Simulation summary

AgMgGaTe3 [I-42d] by DFT (r2SCAN) → net magnetic moment μ 0.00 μB/atom
Y5GeS4 [I4/m] by DFT (r2SCAN) → ρ(300 K) for 8 nm × 8 nm wire (r2SCAN, SOC-corrected where applicable) 34.1 μΩ·cm, electron Drude lifetime τD at T = 300 K from r2SCAN, with spin–orbit correction if any 8.9 fs, phonon-limited resistivity at 77 K from the Ziman formula (r2SCAN, including any spin-orbit correction) 3.25 μΩ·cm, plasma frequency ωp (r²SCAN, with any spin-orbit correction) 4.99 eV, (1/ρ)(dρ/dT) of the phonon-limited resistivity at 300 K in r2SCAN with any SOC correction 0.367 % per K, maximum-to-minimum directional resistivity ratio 1.08
La2Te [I4/mmm] by r2SCAN+rVV10 → net magnetic moment μ 0.00 μB/atom
Pd13Ge2 [P-1] by r2SCAN+rVV10 → Ep,mid/Ep,max of the three principal plasma energies 0.95, total solar absorptance of a smooth, flat surface 32 %, T_vis (daylight, 10 nm thick film) 25 %, LSPR quality factor −ε′/ε″ (λ = 633 nm) 0.55, optical reflectivity at a wavelength of 633 nm 65 %, polarization-dependent reflectance difference (633 nm) 3 points
Ba3CoN3 [P6_3/m] by DFT (r2SCAN) → elastic shear modulus 19 GPa, E-modulus 48 GPa
Nb5Si3B [P63/mcm], pH: 7 by a Pourbaix diagram (r2SCAN, with tabulated energies of ions and oxides) → aqueous decomposition free energy ΔG_pbx at 1.23 V and pH 7 8.08 eV per atom, fraction of atoms, not counting oxygen and hydrogen, that pass into solution or the gas phase at pH 7 and a potential of 1.23 V 44 %, V(O-containing solid products)/V(parent) at pH 7, E = 1.23 V 1.6
Sr4SbAsO [I4mm] by DFT (r2SCAN) → net magnetic moment μ 0.00 μB/atom
In2AlAs3 [I-4m2] by Boltzmann equation in r2SCAN+rVV10 → fraction of the phonon thermal conductivity carried by interband tunneling at 300 K (r2SCAN BTE) 0.43 %, κL anisotropy (max/min) at 300 K from the r²SCAN phonon BTE 1.58, smallest eigenvalue of the κL tensor at 300 K (r2SCAN-BTE) 12.76 W/mK, r2SCAN+vdW average phonon linewidth-to-frequency ratio at 300 K 0.7 %, r2SCAN BTE lattice thermal conductivity at 300 K, averaged over x, y and z 17.73 W/mK
(10-1)-oriented Pd4AuB surface [C2/m] by DFT (r2SCAN) → E_vac − EF 4.48 eV
Mg2CdSeS2 [P3m1] by r2SCAN+rVV10 → elastic shear modulus 47 GPa, E-modulus 117 GPa
stannite Ag2ZnGeS4 by r2SCAN+rVV10 → calculated band gap 1.01 eV [expt.: band gap 2.5 eV (tetragonal)]
MgNi4O8 [R-3m] by r2SCAN+U → lowest optical phonon frequency at Γ 182 1/cm
Bi2Si2O7 [C2/m] by r2SCANh → V/N 13.8 A^3/atom
Zr10In3Sb3 [P-62m] by the Boltzmann equation for a metal (r2SCAN, scaled by Ziman's formula, with PBEsol's spin-orbit correction) → phonon-limited resistivity at 77 K from the Ziman formula (r2SCAN, including any spin-orbit correction) 13.32 μΩ·cm
CoCO3 [R-3c] by DFT (r2SCAN) → volumetric mass density 4.27 g cm⁻³, E_hull (compound itself excluded from the hull) -64 meV/atom, cohesive energy per atom 5.56 eV per atom [expt.: density 4.13 g/cm³ (288 to 298 K)]
spinel CuIr2S4 by r2SCAN+rVV10 → ħω_p,a 2.31 eV, ωp (E ∥ b) 2.31 eV, c-axis plasma frequency 2.31 eV, plasma frequency maximized over polarization directions 2.31 eV
Sc3PbS [Cmcm] by isotropic Eliashberg theory in r2SCAN → isotropic Eliashberg Tc 1.5 K
Ta3Ni7 [P-1] by r2SCAN+rVV10 → elastic shear modulus 75 GPa, E-modulus 204 GPa
(101)-oriented TaFeGe surface [Pnma] by DFT (r2SCAN) → E_vac − EF 4.33 eV
Ba2AmZrO6 [P4/mmm] by hybrid DFT (HSE06) → calculated band gap 2.51 eV
Cu2NiO3 [Pmmn] by r2SCAN+U → B0 127 GPa
BaSb2O6 [P-31m] by an optimally tuned hybrid with spin-orbit coupling → calculated band gap 5.90 eV
YMoN3 [Pna2_1] by r2SCAN+rVV10, without spin-orbit coupling, over all directions → electron effective mass m* 0.88 m₀
Ag3ZnIn [P-1] by DFT (r2SCAN) → net magnetic moment μ 0.00 μB/atom
PbBAsO5 [P31], temperature: 300, mass of: Pb, mass: 75.0 by Boltzmann equation in r2SCAN, with Pb's mass set to 75 → κl,avg (300 K, BTE, r2SCAN, mass of one element modified) 1.27 W/mK, r2SCAN Boltzmann-transport lattice thermal conductivity κl along the best-conducting direction at 300 K after mass substitution on one element 2.28 W/mK, minimum over directions of the lattice thermal conductivity κl at 300 K from r2SCAN Boltzmann transport with mass substitution on one element 0.77 W/mK, κL,max/κL,min at 300 K (r²SCAN, BTE, mass of one element modified) 2.98, direction-averaged κL at 300 K without isotope scattering (r2SCAN phonon BTE, modified atomic mass for one element) 1.29 W/mK, mean phonon Γ/ω at 300 K (r2SCAN BTE, atomic mass of one species altered) 6.31 %
(100)-oriented cubic TiO surface by DFT (PBEsol) → surface formation energy 0.83 J/m^2
La2C3 [I-43d] by r2SCAN, from the optical spectrum → ħω_p (Drude) 1.41 eV
Y4O4S3 [Amm2] by r2SCAN+rVV10 → formation energy from the elements -3.22 eV per atom
K12Au5Bi [Immm] by DFT (r2SCAN) → volumetric mass density 3.86 g cm⁻³, E_hull (compound itself excluded from the hull) 32 meV/atom, cohesive energy per atom 1.93 eV per atom, total density of states (TDOS) at EF 0.37 per eV per atom
V4SiC2 [Cmcm] by DFT (r2SCAN) → V/N 10.9 A^3/atom
Ni3C [R-3c], (10-14) surface, no spin by DFT (PBEsol) → surface formation energy 2.30 J/m^2
Ba6Ga2O8(O2) [I4/m], temperature: 300 by DFT (r2SCAN) → c-axis κ_lat at 300 K from first-principles Boltzmann transport (r²SCAN) 1.73 W/mK